Computed values

With HSE06+D3, we obtain for strontium iodide (SrI2) (Pnma, No. 62) a volume of 40 A^3/atom. In the lab, it shows a volume of 42.38 Å³/atom (diffraction).
With r2SCAN+D4, we obtain for RhTeI (C2/m, No. 12) a volume of 28 A^3/atom.
With r2SCAN meta-GGA, we obtain for CaGaSn (P63/mmc) a volume of 26 A^3/atom.
With r2SCAN meta-GGA, we obtain for BaSrHf2O6 (I-42m, No. 121) a volume of 14 A^3/atom.